Simulation summary

ZnPdTi2 (P4/mmm), -2% biaxial strain in the (001) plane by DFT-PBEsol -> a 3.125 angstrom, c lattice constant 6.139 angstrom, ρ 7.408 g cm⁻³, mean NN distance 2.687 angstrom, shortest center-to-vertex distance in the Zn coordination polyhedron 2.683 angstrom, distance from Zn to its farthest first-shell neighbor 3.125 angstrom
CoNiSi2 (Pmm2) by DFT-PBE -> a 2.907 angstrom, b-axis length 3.320 angstrom, c lattice constant 4.747 angstrom, ρ 6.299 g cm⁻³, mean NN distance 2.356 angstrom
MoSrN2 (P4/nmm), at 20 GPa by DFT-PBEsol -> a 3.728 angstrom, c lattice constant 7.572 angstrom, ρ 6.676 g cm⁻³, mean NN distance 2.016 angstrom, mean Mo-site bond distance (CN = 5) 1.981 angstrom
Ga4TeSe3 (P3m1), +0.75% uniaxial strain along [11-20] by rVV10 -> a 3.933 angstrom, c lattice constant 16.24 angstrom, ρ 4.887 g cm⁻³, mean NN distance 2.523 angstrom, shortest center-to-vertex distance in the Te coordination polyhedron 2.656 angstrom, distance from Te to its farthest first-shell neighbor 2.660 angstrom
Zn2PdPt (Pmmm), +2% biaxial strain in the (001) plane by DFT-PBEsol -> a 2.902 angstrom, b-axis length 3.488 angstrom, c lattice constant 5.607 angstrom, ρ 12.64 g cm⁻³, mean NN distance 2.667 angstrom, shortest center-to-vertex distance in the Pt coordination polyhedron 2.667 angstrom
orthorhombic silver(I) sulfate (Fddd) by DFT-PBEsol (remark: doubtful: the result may have an error that comes from the set-up or the analysis) -> a 5.455 angstrom, b-axis length 11.32 angstrom, c lattice constant 12.22 angstrom; vs expt.: a = 5.796, b = 10.224, c = 12.667 Å (diffraction, on the paper's own axes)
PtSnTe4 (P2/m) by PBE+D3(BJ) -> a 5.374 angstrom, b-axis length 4.139 angstrom, c lattice constant 7.269 angstrom, ρ 8.465 g cm⁻³, mean NN distance 2.774 angstrom, angle between the a and c axes of the conventional cell 90.78 °
Li2S (Fm-3m), at 4 GPa by DFT-PBEsol -> a 5.510 angstrom, ρ 1.825 g cm⁻³, mean NN distance 2.386 angstrom, mean S-site bond distance (CN = 8) 2.386 angstrom; vs expt.: Li2S (Fm-3m) at ambient pressure: density = 1.66 g/cm³; Li2S (fluorite, Fm-3m) at ambient pressure: a = 5.71 Å (X-ray diffraction)
NiCo2Ir (P4/mmm), at 12 GPa by DFT-PBE -> a 2.564 angstrom, c lattice constant 6.920 angstrom, ρ 13.46 g cm⁻³, mean NN distance 2.477 angstrom, shortest center-to-vertex distance in the Ir coordination polyhedron 2.564 angstrom, distance from Ir to its farthest first-shell neighbor 2.566 angstrom
NbZrHf4N6 (P3m1) by DFT-r2SCAN -> a 3.184 angstrom, c lattice constant 15.67 angstrom, ρ 11.85 g cm⁻³, mean NN distance 2.236 angstrom, shortest center-to-vertex distance in the Nb coordination polyhedron 2.267 angstrom, distance from Nb to its farthest first-shell neighbor 2.268 angstrom
tetragonal SrZrO3 (I4/mcm), +1.6% uniaxial strain along [001] by DFT-PBE -> a 5.790 angstrom, c lattice constant 8.538 angstrom, ρ 5.265 g cm⁻³, mean NN distance 2.218 angstrom, shortest center-to-vertex distance in the Sr coordination polyhedron 2.648 angstrom, distance from Sr to its farthest first-shell neighbor 2.895 angstrom; vs expt.: unstrained SrZrO3 (tetragonal perovskite, I4/mcm): density = 5.3 g/cm³ (1173 K, theoretical density); unstrained SrZrO3 (tetragonal, I4/mcm): a = 5.85, c = 8.295 Å (high-temperature form, above 900 C)
Re2AuNaO8 (I-4), at 3 GPa by DFT-PBEsol -> a 5.256 angstrom, c lattice constant 11.17 angstrom, ρ 7.753 g cm⁻³, mean NN distance 1.854 angstrom, shortest center-to-vertex distance in the Na coordination polyhedron 2.409 angstrom, distance from Na to its farthest first-shell neighbor 2.535 angstrom
Ga3InN2As2 (Pm), at 8 GPa by DFT-PBE -> a 6.031 angstrom, b-axis length 3.598 angstrom, c lattice constant 6.283 angstrom, ρ 6.113 g cm⁻³, mean NN distance 2.082 angstrom, shortest center-to-vertex distance in the As coordination polyhedron 2.335 angstrom
WCoPb2S6 (Fm-3m), at 8 GPa by DFT-PBE -> a 9.115 angstrom, ρ 7.452 g cm⁻³, mean NN distance 2.435 angstrom, mean Pb-site bond distance (CN = 12) 3.223 angstrom
PdPtTe2Se2 (P3m1) by DFT-PBEsol -> a 3.909 angstrom, c lattice constant 19.62 angstrom, ρ 9.138 g cm⁻³, mean NN distance 2.598 angstrom, shortest center-to-vertex distance in the Pt coordination polyhedron 2.570 angstrom, distance from Pt to its farthest first-shell neighbor 2.651 angstrom
Al2B4N5As (Cm) by r²SCAN+rVV10 -> a 14.51 angstrom, b-axis length 2.597 angstrom, c lattice constant 8.564 angstrom, ρ 2.693 g cm⁻³, mean NN distance 1.556 angstrom, angle between the a and c axes of the conventional cell 112.3 °
ScBN2 (Cm), +0.8% biaxial strain in the (100) plane by DFT-PBEsol -> a 24.00 angstrom, b-axis length 2.829 angstrom, c lattice constant 4.506 angstrom, ρ 3.643 g cm⁻³, mean NN distance 1.708 angstrom, shortest center-to-vertex distance in the N coordination polyhedron 1.415 angstrom
Sn4Pb2Se3Te3 (P2/m) by DFT-PBEsol -> a 7.533 angstrom, b-axis length 4.365 angstrom, c lattice constant 10.72 angstrom, ρ 7.111 g cm⁻³, mean NN distance 3.040 angstrom, angle between the a and c axes of the conventional cell 90.12 °
FeNbSi (Pnma) by DFT-PBE -> a 6.228 angstrom, b-axis length 3.735 angstrom, c lattice constant 7.008 angstrom; vs expt.: a = 6.236 Å (Guinier powder X-ray diffraction, on the paper's own axes)
FeCrSb8 (C2/c) by DFT-PBE -> a 6.322 angstrom, b-axis length 12.68 angstrom, c lattice constant 13.52 angstrom, angle between the a and c axes of the conventional cell 93.50 °
Pb2ZrTiO6 (lead zirconate titanate 50/50) (Pmm2), +4.5% biaxial strain in the (001) plane by DFT-PBEsol -> a 4.192 angstrom, b-axis length 8.298 angstrom, c lattice constant 3.981 angstrom, ρ 7.788 g cm⁻³
MnRbSe2O6 (P63mc) by PBE+U -> a 5.616 angstrom, c lattice constant 12.71 angstrom
Pd2Pt2Fe3Mn (Pmmm) by DFT-PBEsol -> a 3.651 angstrom, b-axis length 3.875 angstrom, c lattice constant 7.632 angstrom, ρ 12.70 g cm⁻³, mean NN distance 2.609 angstrom
ZrPtSe4 (P2/m) by PBE+D3(BJ) -> a 5.889 angstrom, b-axis length 3.756 angstrom, c lattice constant 6.031 angstrom, ρ 7.507 g cm⁻³, mean NN distance 2.584 angstrom, angle between the a and c axes of the conventional cell 93.05 °
InOH (Fddd) by DFT-PBE -> a 7.534 angstrom, b-axis length 7.801 angstrom, c lattice constant 10.07 angstrom, ρ 5.915 g cm⁻³, mean NN distance 2.051 angstrom
ZrTiO4 (zirconium titanate) (Cm), +2% biaxial strain in the (001) plane by DFT-PBEsol -> a 12.91 angstrom, b-axis length 3.972 angstrom, c lattice constant 9.005 angstrom, ρ 4.164 g cm⁻³, mean NN distance 1.903 angstrom, shortest center-to-vertex distance in the O coordination polyhedron 1.758 angstrom; vs expt.: unstrained ZrTiO4 (orthorhombic, Pbcn): density = 5.15 g/cm³ (theoretical density from unit cell)
SnSiGe2 (Cm) by DFT (LDA) -> a 21.15 angstrom, b-axis length 4.081 angstrom, c lattice constant 7.075 angstrom, ρ 5.053 g cm⁻³, mean NN distance 2.442 angstrom, angle between the a and c axes of the conventional cell 109.4 °
Ga2In3PAs4 (Imm2) by DFT-PBE -> a 4.210 angstrom, b-axis length 4.221 angstrom, c lattice constant 29.94 angstrom, ρ 5.084 g cm⁻³, mean NN distance 2.567 angstrom, shortest center-to-vertex distance in the P coordination polyhedron 2.463 angstrom
SiO2 (silicon(IV) oxide) (I4/mmm) by DFT-PBE -> a 9.058 angstrom, c lattice constant 5.303 angstrom, ρ 1.835 g cm⁻³, mean NN distance 1.625 angstrom, shortest Si nearest-neighbor distance 1.623 angstrom; vs expt.: SiO2 (amorphous, fused quartz glass): density = 2.2 g/cm³ (293 K)
Ni2Li3O2F3 (I4/mmm) by PBE+U -> a 2.932 angstrom, c lattice constant 20.68 angstrom
Zn2SbTaAs4 (Pmm2) by DFT-r2SCAN -> a 4.102 angstrom, b-axis length 8.560 angstrom, c lattice constant 5.754 angstrom, ρ 6.026 g cm⁻³, mean NN distance 2.490 angstrom
WC-type niobium(III) nitride (P-6m2), +2% uniaxial strain along [0001] by DFT-PBEsol -> a 2.919 angstrom, c lattice constant 2.908 angstrom, ρ 8.272 g cm⁻³, mean NN distance 2.226 angstrom, shortest center-to-vertex distance in the N coordination polyhedron 2.226 angstrom, distance from N to its farthest first-shell neighbor 2.226 angstrom; vs expt.: unstrained NbN (WC type, P-6m2): a = 2.95, c = 2.772 Å (N-deficient, NbN0.80-NbN0.90); unstrained NbN (hexagonal): density = 8.4 g/cm³